First-principles data

monoclinic Ag<sub>2</sub>CdSiS<sub>4</sub> in Pc, no. 7 | DFT (r2SCAN) | calculated E<sub>g</sub> (direct) 1.93 eV; vs measured: Ag2CdSiS4 (Pmn21): band gap 2.56 eV (powder, diffuse reflectance)
orthorhombic ScGaN<sub>2</sub> in Pna2<sub>1</sub>, no. 33 | hybrid DFT (HSE06) | calculated E<sub>g</sub> (direct) 4.57 eV | density ρ 4.65 g/cm³ | energy above the convex hull of competing phases 186 meV per atom